Simulation summary

| Formula | Symmetry | Case | Method | Volume per atom [Å3/atom] | experiment |
|---|---|---|---|---|---|
| rock-salt SrS | - | - | PBEsol | 26.7 | volume = 27.14 Å³/atom (diffraction) |
| LaScO3 | P-6m2 | - | PBEsol | 18.3 | LaScO3 (Pnma): volume = 13.31 Å³/atom (diffraction) |
| rock-salt HfC | Fm-3m | - | PBEsol | 12.2 | - |
| GaBP2 | P3m1 | at 1.5 GPa | r²SCAN+rVV10 | 15.5 | - |
| wurtzite AlN | P63mc | at 15 GPa | PET-OMAD-S (machine-learned potential) | 9.8 | AlN (P63mc) at ambient pressure: volume = 10.43 Å³/atom (diffraction) |
| KI | Fm-3m | at 4 GPa | PBEsol | 35.3 | KI (Fm-3m) at ambient pressure: volume = 43.78 Å³/atom (diffraction) |
| ScAuGe | P63mc | -1.5% biaxial strain in the (0001) plane | r2SCAN | 18.3 | unstrained ScAuGe (P63mc): volume = 18.34 Å³/atom (diffraction) |
| B2 CoAl | - | at 9 GPa | PBEsol | 10.8 | - |